Ag2MnCl4 (I-42m, no. 121) | r²SCAN+U+rVV10 | valence-band separation E_v1 − E_v2 within the VBM spin channel: 0.00 eV
Ca2Ag2Au15 (R-3m, no. 166) | r²SCAN | free-carrier plasma frequency: 5.07 eV | rms band velocity at the Fermi level: 8.52 ×10⁵ m/s | λ × ρ_0: 17.2 ×10⁻¹⁶ Ω m² | ω_p,min: 4.65 eV | max. plasma freq.: 5.82 eV | electrical resistivity times electron mean free path (ρ·λ) for transport along the best axis: 13.6 ×10⁻¹⁶ Ω m²
Ca3SnSe4 (P4/mmm, no. 123) | r²SCAN+rVV10 shifted to the HSE06 gap | calculated energy difference ΔE (absorption onset minus band gap): 0.00 eV | direct absorption edge (α = 10 μm⁻¹): 1.50 eV | direct absorption coefficient at 589 nm: 27 per μm | photovoltaic efficiency limit of a 0.5 μm film from direct optical transitions: 21.0 %
SmMg2Cu9 (P63/mmc, no. 194) | r²SCAN | elastic modulus c11: 174 GPa | elastic modulus c12: 80.8 GPa | elastic modulus c13: 76.8 GPa | elastic modulus c33: 184 GPa | elastic modulus c44: 43.0 GPa
Mg2CoBr6 (P-31m, no. 162) | r²SCAN+U+rVV10 | density of states effective mass for electrons: 7.4 m_e | electron effective density of states (Nc) at 300 K: 5.1e+20 cm⁻³ | energy difference from the first conduction band to the next with the same spin: 0.53 eV | effective mass (holes): 7.8 m_e | density of states effective mass of holes: 17 m_e | valence band effective density of states N_v at 300 K: 1.7e+21 cm⁻³
NaLi2BP2O8 (P-1, no. 2) | HSE06 | calculated smallest direct gap: 7.93 eV | calculated band gap including spin-orbit coupling: 7.93 eV
Ca2Au3In6 (P-62m, no. 189) | r²SCAN | abs. cross section per particle volume (small sphere in water, 400–700 nm): 15 μm²/μm³ | abs. cross section per particle volume (small sphere in water, 700–1350 nm): 4.3 μm²/μm³
KPt4B4 (I4/m) | r²SCAN | abs. cross section per particle volume (small sphere in water, 400–700 nm): 14 μm²/μm³ | abs. cross section per particle volume (small sphere in water, 700–1350 nm): 6.9 μm²/μm³
Ba3AuN (P21/m) | r²SCAN+rVV10 | ε_1 at 633 nm: 1.8 | dielectric loss factor ε″ at 633 nm wavelength: 7.1
Ti4V2O9 (Cc, no. 9) | r²SCAN+U shifted to the HSE06 gap | refractive index extrapolated to infinite wavelength: 2.79 | electronic part of the relative permittivity (ε_el): 7.78 | refractive index at 589 nm: 3.54 | long-wavelength refractive-index anisotropy: 0.237 | Δn at 589 nm: 0.267 | direct absorption edge (α = 1 μm⁻¹): 1.62 eV
Zr3C2Sb (P63/mmc, no. 194) | r²SCAN | Zr 4d orbital occupancy per atom: 2.9 | C 2p orbital occupancy per atom: 3.3 | C 2p-band center vs. E_F (occupied states): -3.25 eV | Sb 5s orbital occupancy per atom: 1.6 | Sb 5s-band center vs. E_F (occupied states): -10.03 eV | Sb 5p orbital occupancy per atom: 3.5
CoBPO4(OH)2 (P3121, no. 152) | r²SCAN+U | mean atomic volume: 9.3 Å³ per atom
Ca6TeSe5 (C2/m) | r²SCAN + SOC | band gap E_g including spin-orbit coupling (r2SCAN): 2.15 eV
Ca2Ir2ZnGe3 (Cm, no. 8) | r²SCAN | Im ε_inter at ħω = 3 eV: 9.9 | Im ε_inter at ħω = 5 eV: 7.1
NiC4O4·4H2O (C2/c, no. 15) | r²SCAN+U+rVV10 | mean atomic volume: 8.9 Å³ per atom [experimental value: volume = 9.29 Å³/atom (298 K, diffraction)]
SrZnSn (P63/mmc, no. 194) | r²SCAN | bulk modulus B: 43 GPa